C4H4N8 (P21/c): calculated and measured properties

### Volume
| source | value | notes |
|---|---|---|
| r2SCAN+rVV10 | 9.82 Å³/atom | calculated |
| PET-MAD-S 1.6+D3(BJ) (machine-learned potential) | 10.07 Å³/atom | calculated |
| HSE06+D3 | 10.49 Å³/atom | calculated |
| rVV10 | 10.15 Å³/atom | calculated |
| r2SCAN+D4 | 10.21 Å³/atom | calculated |
| r2SCAN+D3(BJ) | 10.15 Å³/atom | calculated |
| r2SCAN meta-GGA | 10.5 Å³/atom | calculated |
| lab | 10.39 Å³/atom | 93 K, diffraction |